First-principles data

GeSi3O8 [C2], -2.4% uniaxial strain along [100]; GGA-PBEsol (remark: doubtful); hole effective mass (harmonic mean over directions): 2.420 mₑ
TiFe3Co2 intermetallic [Cmmm], (010) biaxial strain, ε = -2%; PET-OMat-S (machine-learned potential); energy relative to the unstrained structure: 9.048 meV/atom; mean in-plane normal stress in the tension-positive convention: -6.304 GPa
VWSb2 (vanadium tungsten antimonide) [P-3m1]; LAK; total magnetic moment per atom: 0.49 μ_B/atom
B2 TiPt [Pm-3m]; BLYP (remark: without LO-TO splitting); highest optical phonon frequency at Γ: 99 cm^-1
GeY2Sb2Te7 [P3m1], (0001) biaxial strain, ε = +1.5%; DFT-LDA; energy relative to the unstrained structure: 3.395 meV/atom; mean in-plane normal stress in the tension-positive convention: 1.164 GPa
VMoC2 (vanadium molybdenum carbide) [P4/mmm], (110) biaxial strain, ε∥ = +2.25%, ε⊥ = 0; PET-OMAD-S (machine-learned potential); energy relative to the unstrained structure: 21.59 meV/atom; mean in-plane normal stress in the tension-positive convention: 15.07 GPa
Cs3ClBr2 [P-6m2]; PBEsol+D3(BJ); calculated electronic band gap: 4.47 eV
ordered In0.5Ga0.5Se, two-dimensional crystal; GGA-PBE; mean in-plane stiffness (2D Young's modulus): 54.64 N/m
o-HfO2 [Pca21], (001) biaxial strain, ε = +2%; GGA-PBEsol; longest Hf–X distance (X = first-shell neighbor): 2.281 Å; strain along the (001) plane normal: -1.196 %
TiNF [F-43m]; GGA-PBEsol (remark: without LO-TO splitting); highest optical phonon frequency at Γ: 530 cm^-1
Cu2O (copper oxide) [Pn-3m]; GGA-PBEsol; lowest Γ-point phonon frequency excluding acoustic modes (imaginary reported as negative): 64.57 cm^-1
Co3Ni2Si10 [Immm], +2.4% shear strain between [001] and [100]; GGA-PBE; calculated electronic band gap: 0.00 eV
PdCoSe2 [R-3m]; GGA-PBE; average volume per atom: 18.6 A^3/atom
Ge5Si [Imm2]; GGA-PBEsol; lattice parameter a: 3.993 Å; cell parameter along the b axis: 11.97 Å; unit cell dimension c: 5.636 Å; ρ: 4.825 g/cm^3; mean NN distance: 2.425 Å; minimum first-shell coordination distance d_min of Si: 2.406 Å
hcp Mg [P63/mmc]; rVV10; average volume per atom: 22.4 A^3/atom; vs measured: volume 23.24 Å³/atom (diffraction)
NaBaTiBiO6 [F-43m], -2% uniaxial strain along [001]; GGA-PBEsol; energy relative to the unstrained structure: 4.918 meV/atom; uniaxial tensile stress (negative in compression): -5.858 GPa
CaMgOS [R3m]; GW (G0W0@PBEsol); calculated minimum direct energy gap: 3.777 eV
In3GaAs3Bi [Amm2]; DFT-LDA; average volume per atom: 28.4 A^3/atom
Sc2Ge2S5 [P-3m1]; rVV10; effective mass of electrons: 0.38 mₑ
Pt4Ni2Ge3 (platinum nickel germanide) [Amm2], under uniaxial strain of -1% in the [001] direction; PET-OMat-S (machine-learned potential); average volume per atom: 14.9 A^3/atom
CoZnO2 (cobalt zinc oxide) [P1], at the lattice parameters of MnZnO2; GGA-PBE (remark: doubtful); DOS within ~0.4 eV of EF: 0.177 states/eV per atom; highest spin magnetic moment among all atomic sites: 2.278 μ_B
Ni2AgSn intermetallic [F-43m]; revPBE; DOS within ~0.2 eV of EF: 0.649 states/eV per atom; average Fermi velocity: 5.509 10⁵ m/s
Ti2N2FBr, two-dimensional crystal, ε_biax = +0.5% in plane; HSE (remark: doubtful); E_vac − E_CBM: 5.53 eV
hexagonal-diamond Ge [P63/mmc], (10-10) biaxial strain, ε = +1.2%; GFN1-xTB (tight binding) (remark: without LO-TO splitting); highest optical phonon frequency at Γ: 229 cm^-1; vs measured: unstrained Ge (4-layer polytype, P63/mmc): highest zone-centre phonon 299 cm⁻¹ (powder, Raman)
ordered GaAs0.5Sb0.5 [P3m1]; DFT-LDA; average volume per atom: 24.9 A^3/atom
Mn2NCl [P3m1], alternating spin-up and spin-down (11-20) planes; GGA-PBE; average volume per atom: 14.8 A^3/atom
GeWO5 [I4mm]; MACE-MPA-0 (machine-learned potential) (remark: without LO-TO splitting); highest optical phonon frequency at Γ: 952 cm^-1
ZnGeCSe [I212121]; SevenNet-l3i5 (machine-learned potential); lowest Γ-point phonon frequency excluding acoustic modes (imaginary reported as negative): 91.77 cm^-1
Cs4I3Br [Im-3m], at 3 GPa; GGA-PBE (remark: without LO-TO splitting); highest optical phonon frequency at Γ: 98 cm^-1
ordered Cr2Ga0.5Al0.5C [P-6m2]; GGA-PBEsol; average volume per atom: 10.8 A^3/atom
ordered MoSe0.25Te1.75 [P3m1], (0001) biaxial strain, ε = +0.5%; rev-vdW-DF2 (remark: doubtful); effective mass of electrons: 0.80 mₑ
ordered Mg0.5Zn0.5O [P3m1], under uniaxial strain of -2% in the [0001] direction; GGA-PBEsol; lowest Γ-point phonon frequency excluding acoustic modes (imaginary reported as negative): 134.1 cm^-1